CsLuS2 (R-3m): theory against experiment

Lattice constant c
- calculated, r2SCAN: 24.12 Å
- calculated, PBEsol: 23.72 Å
- calculated, PBE: 24.11 Å
- lab: 23.91 Å

Lattice constant a
- calculated, PBE: 4.033 Å
- calculated, PBEsol: 3.951 Å
- calculated, r2SCAN: 4.004 Å
- lab: 3.98 Å